Computed values

Calculations on NbCo2 intermetallic in P6_3/mmc, #194 (-1% uniaxial strain along [0001]) with MACE-MPA-0 (machine-learned potential) yield a volume of 13 Å³ per atom. Measurements on unstrained NbCo2 (Fd-3m) find a volume of 12.95 Å³/atom (diffraction).
Calculations on RhC6N6H3 in P-31m, #162 with PET-OMat-S (machine-learned potential) yield a volume of 14 Å³ per atom.
Calculations on Cs2MoI3Br3 in P-3m1, #164 (+2% biaxial strain in the (0001) plane) with r²SCAN yield a volume of 41 Å³ per atom.
With r²SCAN, we obtain for TiNbC (titanium niobium carbide) in P3m1, #156 (P3m1 order with 50% unlike pairs) a volume of 14 Å³ per atom.
With r²SCAN, we obtain for Zr4CoNi3Ge4 in I-42m a volume of 16 Å³ per atom.
Calculations on Ti5VSn2O2 (titanium vanadium tin oxide) in Amm2, #38 (at 3 GPa) with r²SCAN yield a volume of 14 Å³ per atom.
With HSE06, we obtain for Sc4PtNi2Al intermetallic in R-3m, #166 a volume of 17 Å³ per atom.
With r²SCAN, we obtain for Ti5Si (titanium silicide) in R32, #155 (at 7.5 GPa) a volume of 15 Å³ per atom.
Calculations on MgTiFe4 intermetallic in F-43m, #216 (+1% uniaxial strain along [111]) with r2SCAN+rVV10 (remark: doubtful) yield a volume of 14 Å³ per atom.
With PBEsol, we obtain for La2VAlO6 (lanthanum vanadium aluminum oxide) in P4/mmm, #123 a volume of 11 Å³ per atom.
Calculations on Zr6MnSn2 in P-62m with HSE06 yield a volume of 21 Å³ per atom.
With r²SCAN, we obtain for In2GaAl2N5 (indium gallium aluminum nitride) in I-4m2, #119 a volume of 13 Å³ per atom.
With HSE06, we obtain for FeSnPb intermetallic in Ima2, #46 (remark: doubtful) a volume of 22 Å³ per atom.
With r²SCAN, we obtain for CdZn5 intermetallic in Cmmm, #65 a volume of 16 Å³ per atom.
Calculations on Mn3Si (manganese silicide) in Pm-3n, #223 with r²SCAN (remark: doubtful) yield a volume of 11 Å³ per atom. In the lab, Mn3Si (Fm-3m) shows a volume of 11.71 Å³/atom (diffraction).
With rVV10, we obtain for C3H5N3O8 in Cmc21 (at 8 GPa) a volume of 8 Å³ per atom. Measurements on C3H5N3O8 (Cmc21) at ambient pressure find a volume of 10.48 Å³/atom (293 K, diffraction).
With SevenNet-0 (machine-learned potential), we obtain for Fe2CoNiGe8 in Immm a volume of 17 Å³ per atom.
Calculations on Sr2Pd3Ag4 intermetallic in Fmmm, #69 with HSE06 yield a volume of 21 Å³ per atom.
With r2SCAN+D3(BJ), we obtain for AuCl3 (gold chloride) in P2_1/c, #14 (at 0.5 GPa) a volume of 25 Å³ per atom. In experiments on AuCl3 (P21/c) at ambient pressure, the volume is 26.81 Å³/atom (diffraction).
With SevenNet-l3i5 (machine-learned potential), we obtain for La3Fe2Sn7 intermetallic in Cmmm, #65 a volume of 26 Å³ per atom.
With HSE06, we obtain for Mg3Hg2SeTe4 in R3m, #160 (+1% biaxial strain in the (0001) plane) a volume of 33 Å³ per atom.
With LDA, we obtain for In2PAs in P-4m2, #115 a volume of 26 Å³ per atom.
With SevenNet-l3i5 (machine-learned potential), we obtain for Zr2Co3NiSi4 (zirconium cobalt nickel silicide) in C222, #21 a volume of 14 Å³ per atom.
Calculations on Pd3Au3In2 in Pmmm with MACE-MPA-0 (machine-learned potential) yield a volume of 18 Å³ per atom.
With rSCAN, we obtain for MgZrHg intermetallic in P4/nmm, #129 a volume of 22 Å³ per atom.
With r2SCAN+rVV10, we obtain for GeSbTe3 in R3m, #160 a volume of 30 Å³ per atom.
Calculations on Ru4IrNi intermetallic in P3m1, #156 with r²SCAN yield a volume of 13 Å³ per atom.
With PET-OMat-S (machine-learned potential), we obtain for YCo2P2 (yttrium cobalt phosphide) in I4/mmm, #139 a volume of 14 Å³ per atom.
With PBEsol, we obtain for Zr3TiSe4 in Fdd2 a volume of 19 Å³ per atom.
Calculations on FeTiAs (iron titanium arsenide) in P-62m, #189 with rSCAN (remark: doubtful: it relaxed to a cell whose proportions differ from the given one's by over 8%) yield a volume of 15 Å³ per atom.
With optPBE-vdW, we obtain for ZrCoSi in Pnma a volume of 15 Å³ per atom.
With PBEsol, we obtain for CoRuNi4Zn2C2 in I4/mmm, #139 a volume of 11 Å³ per atom.